## Nb2TiVS8 in Cm, +3% biaxial strain in the (001) plane, other dimensions held
DFT-HSE06 results
largest local magnetic moment (spin contribution): 1.633 μ_B

## tetragonal Na2Cu2SeTe in P4mm
DFT-PBEsol results
formation energy per atom: -0.51 eV/atom

## tetragonal AgO4I in I-42m, -0.5% biaxial strain in the (001) plane
DFT-HSE06 results
theoretical Eg: 1.63 eV
experiment: unstrained AgO4I (I41/a): band gap 1.69 eV (direct)

## orthorhombic TiZr2TaSi4 in Pmm2
DFT-PBEsol results
N(E) within ~0.2 eV of EF: 0.437 states/eV per atom

## rhombohedral Al2CS in R3m, -3% biaxial strain in the (0001) plane
DFT-PBE results
lowest q = 0 optical phonon frequency ν_opt (minus sign if imaginary): 141.3 cm⁻¹
mean clamped-ion dielectric constant: 7.021
zero-frequency electronic refractive index (directional average): 2.650

## rock-salt cadmium(II) oxide
DFT-PBE results
bulk modulus K: 127 GPa
experiment: bulk modulus 150 GPa (powder, high-pressure X-ray diffraction)

## cubic Na3YF6 (sodium hexafluoroyttrate) in Fm-3m
DFT-HSE06 results
theoretical direct band gap: 7.326 eV

## monoclinic WMoP2As2 in Cm, +1% biaxial strain in the (100) plane
DFT-PBEsol results
N(E) within ~0.2 eV of EF: 0.191 states/eV per atom
ΔE vs. the undeformed cell: 3.234 meV/atom
mean biaxial stress (tension positive): 3.383 GPa

## tetragonal PtAgCu2 in P4/mmm
revPBE results
remark: doubtful: it includes the strain energy of another functional's geometry
formation energy per atom: -0.01 eV/atom

## SnSiC2 in R3m, +0.8% biaxial strain in the (0001) plane
PET-OMAD-S (machine-learned potential) results
V/N: 13.2 Å^3/atom

## monoclinic Hf3ZrS5Se3 in Pm, +1.5% uniaxial strain along [100]
DFT (LDA) results
remark: doubtful: the gap is so narrow that the bands may be inverted
electron effective mass: 0.42 m_0

## BaTiO2S in P4/mmm
DFT-PBEsol results
electron effective mass: 0.34 m_0

## trigonal Ge2SbGaTe5 in P3m1, +1.2% biaxial strain in the (0001) plane
DFT (LDA) results
remark: doubtful: the k-mesh, or the interpolation on it, may be too coarse
N(E) within ~0.2 eV of EF: 0.266 states/eV per atom

## cubic Au (gold) in Fm-3m
rSCAN results
V/N: 17.5 Å^3/atom
experiment: volume 16.96 Å³/atom (diffraction)

## monoclinic Sn3Ge4Si3 in Cm, +3% biaxial strain in the (11-20) plane
DFT-r2SCAN results
V/N: 26.5 Å^3/atom

## alpha-quartz silicon dioxide, +1.6% biaxial strain in the (0001) plane
non-SCC DFTB (tight binding) results
V/N: 12.7 Å^3/atom
experiment: unstrained SiO2 (P3221): volume 12.57 Å³/atom (diffraction)